r2SCAN+rVV10 predicts that La4S3Te in P6_3/mmc, #194 has a volume of 27.3 Å³/atom.

r2SCAN+rVV10 predicts that K2Se5 in P2_12_12_1, #19 has a volume of 29.0 Å³/atom.

r2SCAN+U predicts that F3MnO4Rb2S in P2_1/c, #14 has a volume of 16.3 Å³/atom. As measured, F3MnO4Rb2S (P21/c) has a volume of 16.07 Å³/atom (diffraction).

r2SCAN predicts that CePd2Si in Pnma has a volume of 18.7 Å³/atom.

r2SCAN predicts that BiNTi2 in P6_3/mmc, #194 has a volume of 15.4 Å³/atom.

r2SCAN gives GaRu3Y4 in P4/mmm, #123 a volume of 20.3 Å³/atom.

r2SCAN+rVV10 predicts that I4OTaTl in C2, #5 has a volume of 31.9 Å³/atom.

r2SCAN+rVV10 predicts that ClPSe3 in P2_1, #4 has a volume of 29.4 Å³/atom.

r2SCAN predicts that ScPdGa5 in P4/mmm has a volume of 17.2 Å³/atom.

r2SCAN+rVV10 gives LiCuGa2Te4 in I-4 a volume of 28.0 Å³/atom.

r2SCAN gives Ga5Ti2Zr in I4/mmm, #139 a volume of 16.2 Å³/atom.

r2SCAN gives AgNa2O4Pt in P2/m, #10 a volume of 12.2 Å³/atom.

r2SCAN gives F7FrGd2 in Cmmm, #65 a volume of 18.9 Å³/atom.

r2SCAN+rVV10 gives Na2Sr3Cl8 in C2/m a volume of 30.6 Å³/atom.

r2SCAN predicts that Bi2CaO9Sr3 in P-1, #2 has a volume of 14.9 Å³/atom.

r2SCAN gives NiS in P6_3/m, #176 a volume of 18.2 Å³/atom. In the lab, NiS (R3m) shows a volume of 14.02 Å³/atom (diffraction).